Formula, Symmetry, System, Theory, Remark, Result, lab value
Al2 In5 N7, C2, +1.6% biaxial strain parallel to (001), PET-OMat-S (machine-learned potential), -, volume 14.5 Å³ per atom, -
rhombohedral NaAsF6, R-3, -, DFT (PBE), doubtful, lattice constant a 7.639 Å; lattice constant c 6.623 Å; mean distance from the Na site to its 12 nearest neighbours 2.830 Å, "a = 5.336, c = 13.979 Å (powder XRD)"
CdZnS2, P3m1, -, DFT (PBE), -, volume 23.1 Å³ per atom, -
Fe2 Mn1 Ni5 Pt4, Pmm2, "+2% (100) biaxial strain, out-of-plane dimension fixed", DFT-LDA, -, magnetic moment 1.16 μB per atom, -
Nb1 O6 Sc1 Sr2, P4/mmm, -, SevenNet-l3i5+D3(BJ) (machine-learned potential), -, shear modulus (Hill average) 82.76 GPa; Young's modulus (Hill average) 210.1 GPa; elastic constant C11 316.8 GPa; elastic constant C12 77.96 GPa; elastic constant C13 72.78 GPa; elastic constant C33 286.0 GPa, -
As1 La1 O6 Ti1, P312, -, r2SCAN meta-GGA, doubtful: it includes the strain energy of another functional's geometry, formation energy -2.82 eV per atom, -
wurtzite GaP, P63mc, -0.5% uniaxial strain parallel to [11-20], HSE06@PBE, -, calculated band gap 2.14 eV, "GaP (P63mc): band gap = 2.19 eV (nanostructure, film, 10 K, photoluminescence excitation)"
Nb1 O6 Sr2 Ti1, P4/mmm, -, PET-OMat-S (machine-learned potential), without LO-TO splitting, highest zone-center phonon 626 cm⁻¹, -
Ba2 O6 Ti1 Zr1, Fm-3m, -, WC, doubtful: it includes the strain energy of another functional's geometry, energy relative to the P4/mmm structure -12.19 meV/atom, -
TiNbP2, P-6m2, at 6 GPa, DFT (PBE), -, density of states within about 0.2 eV of the Fermi level 0.656 states/eV per atom; mean Fermi velocity 3.731 10⁵ m/s, -
Nb3 Si8 W1, Immm, in the Mo3WSi8 lattice, DFT (PBE), -, density of states within about 0.4 eV of the Fermi level 0.274 states/eV per atom, -
Cr1 O6 W1, -, 2D slab, DFT (PBEsol), without LO-TO splitting, highest zone-center phonon 1069 cm⁻¹, -
In8 Ir1 La2, P4/mmm, +3.6% biaxial strain parallel to (001), r2SCAN meta-GGA, -, strain normal to the (001) plane -2.709 %, -
Fe3 Pd1, C2/m, -, MACE-MPA-0 (machine-learned potential), not the ground state, highest zone-centre vibration of the computed cell 230.9 cm⁻¹, -
Cl2 Pb1, -, 2D slab, DFT (PBE), -, electron affinity 4.46 eV, -
NbW2Mo, Imm2, -, PET-OMAD-S (machine-learned potential), -, volume 16.0 Å³ per atom, -
Al1 N4 Sc2 Y1, Cm, "Cm ordering, 46% unlike pairs", DFT (PBEsol), -, volume 11.4 Å³ per atom, -
Ge13 Sn1, Cm, -, GFN1-xTB (tight binding), -, bulk modulus 69 GPa, -
Hf2 Mo1 N4 Zr1, Pmm2, -, DFT (PBEsol), doubtful: it includes the strain energy of another functional's geometry, formation energy -1.56 eV per atom, -
C1 In2 Pt10 S1, Pmmm, -, SevenNet-l3i5 (machine-learned potential), -, formation energy 0.01 eV per atom, -
B1 Na3 S3, C2/c, [001]–[010] shear strain: +1.5%, DFT (PBEsol), -, calculated smallest direct gap 2.610 eV, -
Ga2 In1 N3, Imm2, 1 GPa, PET-MAD-S 1.6 (machine-learned potential), -, bulk modulus 174 GPa, -
K2WCl6, Fm-3m, at 1 GPa, HSE06 hybrid DFT, -, calculated band gap 0.00 eV, -
Ga1 Ge1 S4 Sb1, I-4m2, -, MACE-MPA-0 (machine-learned potential), -, lowest optical phonon at the zone centre (negative if imaginary) -152.2 cm⁻¹, -
Ir1 Mo6 Pt1, Pm-3, -, PET-OMat-S (machine-learned potential), -, formation energy -0.12 eV per atom, -
Zr2Nb3N5, R-3m, at 20 GPa, DFT (PBE), -, density of states within about 0.2 eV of the Fermi level 0.395 states/eV per atom, -
La1 Na1 O6 Ti2, P4/mmm, "+2% (110) biaxial strain, out-of-plane dimension fixed", RPBE, -, calculated band gap 1.88 eV, -
Ag1 Ga2 Li1 S4, I-42m, -, PET-OMat-S+D3(BJ) (machine-learned potential), -, bulk modulus 60 GPa, -
CdMgAl4O8, F-43m, -, DFT (PBE), -, volume 10.3 Å³ per atom, -
C2 Cu1 In1 O6, R-3, -, MACE-MPA-0 (machine-learned potential), -, volume 11.1 Å³ per atom, -
Al3 As2 Sb1, P3m1, -, r2SCAN meta-GGA, -, calculated band gap 0.81 eV, -
Ta6NbC7, Immm, +1% biaxial strain in the (001) plane, r2SCAN meta-GGA, -, longest distance from C to its first shell of neighbours 2.257 Å; strain normal to the (001) plane -0.553 %, -